Crystal & Space group & Theory & Volume [Å³ per atom] & expt. \\
\hline
orthorhombic PdNi$_2$Ge$_2$ & Cmcm, No. 63 & r²SCAN & 15 & - \\
monoclinic NbTeSeI$_2$ & C2/m, No. 12 & r2SCAN+D4 & 32 & - \\
orthorhombic NiScEr & Pnma, No. 62 & BEEF-vdW & 21 & - \\
orthorhombic YLaO$_2$ & Pnma, No. 62 & PBEsol & 21 & - \\
tetragonal MoTbSi & P4/nmm, No. 129 & r²SCAN & 20 & - \\
hexagonal SrAs$_2$O$_6$ & P6$_3$/mcm, No. 193 & r²SCAN & 12 & - \\
Na2La2Ti2SiO10 & I4/mmm & r²SCAN & 12 & - \\
trigonal Bi$_6$Te$_2$S & P-3m1, No. 164 & r2SCAN+D4 & 34 & - \\
RbB4CN3 & Cmcm & r²SCAN & 14 & - \\
Ba4Co3IO12 & Im-3 & r2SCAN+U & 14 & - \\
TaW2MoTcO15 & P-1 & r²SCAN & 14 & - \\
monoclinic Ta$_6$Hf$_2$YN$_{10}$ & Pm, No. 6 & r²SCAN & 12 & - \\
trigonal V$_8$CrAgK$_7$Te$_7$O$_{48}$ & P3, No. 143 & r²SCAN & 14 & - \\
MgZn3Te4 & P-43m & r²SCAN & 30 & - \\
CaFeSnSb2(PO4)6 & R3 & r2SCAN+U & 13 & - \\
1T-MoS$_2$ & P-3m1, No. 164 & r2SCAN+D4 & 18 & MoS2 (R3m): volume 17.61 Å³/atom (diffraction) \\
trigonal Zn$_{41}$Hf$_4$Sc$_{18}$ & P3, No. 143 & r²SCAN & 17 & - \\
cubic Ga$_6$Sr$_4$O$_{13}$ & I-43m, No. 217 & PBEsol & 17 & - \\
BeZnSi2As4 & Pc & r²SCAN & 20 & - \\
Mg16Hf15CrB64 & P6/mmm & r²SCAN & 10 & - \\
trigonal Hg$_4$Ti$_2$N & P-3m1, No. 164 & r²SCAN & 18 & - \\
tetragonal Ni$_4$TmP$_2$ & P4$_2$/mnm, No. 136 & r²SCAN & 12 & - \\
HfGeO4 & P2/c & r²SCAN & 10 & HfGeO4 (I41/a): volume 10.34 Å³/atom (diffraction) \\
triclinic In$_7$ZnCd$_{15}$Cu$_8$BS$_{32}$ & P1, No. 1 & r2SCANh & 22 & - \\